tetragonal hafnia, biaxial ε∥ = -2.4%, (100) plane
functional: SCAN+rVV10
E(ε) − E(0): 13.07 meV/atom
⟨σ∥⟩ (tension positive): -8.702 GPa

AgPtCu4 (F-43m)
functional: TPSS
cell volume per atom: 13.0 Å³ per atom

Li2IrIn (F-43m)
functional: HSE12
theoretical band-gap energy: 0.00 eV

RhYTe (F-43m, no. 216), biaxial ε∥ = -2.4%, (111) plane
functional: r2SCAN meta-GGA
remark: doubtful: two programs disagree under PBEsol
first-shell Te bond distance (max.): 2.871 angstrom

CdCsSb (P4/nmm, no. 129)
functional: HSE06 hybrid DFT
cell volume per atom: 37.3 Å³ per atom

AlB2-type VB2 (P6/mmm), +3% uniaxial strain along [0001], other dimensions held
functional: DFT (PBEsol)
theoretical band-gap energy: 0.00 eV
lab value: unstrained VB2 (P6/mmm): band gap 0 eV (a metal, no gap)

Ga2MgSiAs4 (I-42m, no. 121)
functional: r2SCAN meta-GGA
remark: doubtful
static dielectric constant ε0: 12.5

Li2CaMgBr6 (R3)
functional: PET-MAD-S 1.6+D3(BJ) (machine-learned potential)
single-crystal elastic constant C44: 17.01 GPa
Γ-point frequency of the computational cell's topmost phonon branch: 304.4 cm^-1
Hill-averaged Poisson ratio: 0.241
polycrystalline longitudinal elastic wave velocity vl: 3.577 km/s
polycrystalline transverse sound velocity: 2.090 km/s
Debye temperature ΘD from the average sound velocity: 235.0 K

chalcopyrite zinc silicon nitride
functional: GLLB-SC
direction-averaged hole mass mh (harmonic mean): 1.364 mₑ

SnMnTl2Se4 (I-42m, no. 121)
functional: r2SCAN+rVV10
remark: doubtful: the result may have an error that comes from the set-up or the analysis
maximum spin magnetic moment on a single atom: 4.457 Bohr magnetons

SrBaNF (R3m, no. 160)
functional: PET-MAD-S 1.6 (machine-learned potential)
single-crystal elastic constant C44: 9.18 GPa
Hill-averaged Poisson ratio: 0.330

MgAgBr3 (R-3)
functional: DFT (PBEsol)
softest optical mode frequency at q = 0 (negative if unstable): 24.94 cm^-1
mean electronic dielectric constant ε∞: 4.019
direction-averaged n(0): 2.005
signed birefringence (nε − nω): -0.182

Au2Ti (I4/mmm, no. 139), ε = +2.4% along [100], all other strain components zero
functional: DFT (PBEsol)
total magnetic moment per atom: 0.09 μ_B/atom

ordered AuAlSe0.5S1.5 (Pm, no. 6)
functional: r2SCAN+rVV10+SOC
effective mass of electrons: 0.36 mₑ

InTa2C (P6_3/mmc, no. 194)
functional: HSE06 hybrid DFT
E_f: -0.52 eV atom⁻¹

Ti2WC3 (Cm, no. 8)
functional: DFT (PBEsol)
intrinsic resistivity at 300 K: 152.7 μΩ cm

AlCo3W2 (Cmmm, no. 65)
functional: PET-OMat-S (machine-learned potential)
bulk modulus: 235 GPa

AlCu4Sc (F-43m, no. 216)
functional: r2SCAN meta-GGA
unit-cell edge length a: 6.892 angstrom
mass per unit volume: 6.616 g/cc
average nearest-neighbour interatomic distance: 2.573 angstrom

ordered MgSe0.25Te0.75 (Pm, no. 6)
functional: DFT-LDA
remark: doubtful: it includes the strain energy of another functional's geometry
E_f: -0.92 eV atom⁻¹

Rb2KP (Fm-3m, no. 225)
functional: DFT (PBEsol)
bulk modulus: 15 GPa

AuHf4C2S (P-6m2, no. 187)
functional: DFT (PBEsol)
remark: without LO-TO splitting
highest optical phonon frequency at Γ: 588 cm^-1

chalcopyrite magnesium silicon arsenide, +3% biaxial strain in (001), no Poisson relaxation
functional: B3PW91
theoretical band-gap energy: 2.21 eV
lab value: unstrained MgSiAs2 (I-42d): optical gap 1.83 eV (at an unstated temperature)

AgNaS (P4/nmm, no. 129)
functional: TASK
effective mass of electrons: 0.30 mₑ

MgSrC2O6 (R-3, no. 148)
functional: TASK
remark: doubtful
direction-averaged hole mass mh (harmonic mean): 4.274 mₑ